Computed values

Mg2SnO4 (#12), -0.75% uniaxial strain along [100] by HSE -> theoretical minimum direct band gap 4.523 eV, reciprocal of the direction-averaged inverse hole effective mass 1.870 m₀, energy relative to the unstrained structure 0.021 meV atom⁻¹, σ (uniaxial, tension positive) 0.163 GPa
Ti3V3CN5 (#156) by MACE-MPA-0 (machine-learned potential) -> Voigt–Reuss–Hill shear modulus 138.0 GPa, aggregate Young's modulus Y (VRH) 354.0 GPa, elastic constant C11 432.6 GPa, elastic constant C12 161.9 GPa, elastic constant C13 205.1 GPa, elastic constant C33 434.0 GPa
BaSbO3 (#12), +1.5% uniaxial strain along [001] by HSE -> theoretical minimum direct band gap 2.703 eV, energy relative to the unstrained structure 1.708 meV atom⁻¹, σ (uniaxial, tension positive) 2.536 GPa [expt.: unstrained BaSbO3 (breathing-distorted cubic perovskite, Fm-3m): smallest direct gap 2.54 eV (powder, 300 K, diffuse reflectance spectroscopy)]
ZrNi8 (#139), spins ferromagnetic by TASK -> average DOS within approximately ±0.4 eV of the Fermi level 0.996 states/eV per atom, spin polarization near the Fermi level -69.68 %, maximum local spin moment 0.552 μ_B
ordered GaSb0.5PAs0.5 (#25), on the lattice of Ga2AlP2As by r²SCAN -> average DOS within approximately ±0.4 eV of the Fermi level 0.416 states/eV per atom
BeHgCdS3 (Imm2) by MACE-MPA-0 (machine-learned potential) -> softest optical mode frequency at q = 0 (negative if unstable) 28.11 cm^-1
La7YO12 (#6) by r²SCAN -> median photon energy hν for optical transitions 8.679 eV
K2PdF6 (#225) by GGA-PBEsol -> formation energy from the elements -2.1 eV atom⁻¹ [expt.: K2PdF6 (phase not stated): formation enthalpy -2040 kJ/mol (298 K)]